Computed values

crystal & symmetry & system & functional & volume [Å³/atom] & experimental value \\
\hline
clinoenstatite (MgSiO$_3$) & P2$_1$/c & -0.8% (010) biaxial strain & r²SCAN & 10.3 & unstrained MgSiO3 (P21/c): volume = 10.61 Å³/atom (diffraction) \\